{"formula": "Bi2Ba2O2Se3", "sg": "No. 12", "case": "uniaxially strained by +1.5% along [010], zero transverse strain", "xc": "DFT (PBEsol)", "mean electron mass [electron masses]": 0.32}
{"formula": "ZnK4P2", "sg": "No. 166", "xc": "DFT (PBEsol)", "computed smallest direct gap [eV]": 1.067}
{"formula": "Al3NiRu2", "sg": "No. 47", "case": "uniaxial strain ε = +2.25% along [100]", "xc": "DFT (PBE)", "volume [Å³ per atom]": 13.2}
{"formula": "Sn2CuAg5", "sg": "No. 25", "xc": "PET-OMAD-S (machine-learned potential)", "remark": "without LO-TO splitting", "top optical phonon [cm⁻¹]": 168}
{"formula": "molybdenum ditelluride (MoTe2)", "case": "freestanding sheet", "xc": "DFT (PBEsol)", "electron affinity [eV]": 3.75}
{"formula": "Li3Ge", "sg": "No. 225", "case": "at the lattice parameters of Li3Pb", "xc": "DFT (PBEsol)", "bulk modulus [GPa]": 14}
{"formula": "Li2AgPb", "sg": "F-43m", "xc": "DFT (PBEsol)", "energy of formation [eV per atom]": -0.29}
{"formula": "ZrHf2S3Se3", "sg": "No. 156", "case": "+1.5% biaxial strain parallel to (0001)", "xc": "rev-vdW-DF2", "mean electron mass [electron masses]": 0.49}
{"formula": "MoSeTe", "case": "freestanding sheet, uniaxial strain of +3% parallel to the shortest primitive vector, no Poisson relaxation", "xc": "LAK", "remark": "doubtful", "ionization potential [eV]": 4.83}
{"formula": "fcc platinum", "case": "+2.4% biaxial strain parallel to (111)", "lab value": "unstrained Pt (Fm-3m): volume 15.09 Å³/atom (diffraction)", "xc": "GFN1-xTB (tight binding)", "volume [Å³ per atom]": 17.3}
{"formula": "ZrHf3CN3", "sg": "No. 25", "xc": "DFT (PBEsol)", "energy of formation [eV per atom]": -1.77}
{"formula": "Co12Lu2P7", "sg": "No. 174", "xc": "DFT (PBE)", "largest spin moment on one atom [μB]": 0.740}
{"formula": "TiOF", "sg": "R-3m", "xc": "DFT (PBEsol)", "volume [Å³ per atom]": 9.9}
{"formula": "GeSiC2", "sg": "P-4m2", "case": "-1.5% biaxial strain in the (001) plane", "xc": "DFT (PBE)", "lattice constant a [Å]": 3.130, "lattice constant c [Å]": 4.530, "density [g/cm³]": 4.666, "mean distance to the nearest neighbour [Å]": 1.914, "shortest distance from Si to its first shell of neighbours [Å]": 1.896, "longest distance from Si to its first shell of neighbours [Å]": 1.896}
{"formula": "aluminum monosulfide (AlS)", "sg": "No. 186", "xc": "r²SCAN+D3(BJ)-ATM", "lowest optical phonon at the zone centre (negative if imaginary) [cm⁻¹]": 16.45, "mean electronic relative permittivity": 5.319, "long-wavelength refractive index (mean over directions)": 2.306, "birefringence (extraordinary less ordinary index)": -0.332}
{"formula": "tungsten (W)", "sg": "No. 194", "xc": "DFT (r2SCAN)", "density of states within about 0.2 eV of the Fermi level [states/eV per atom]": 0.910}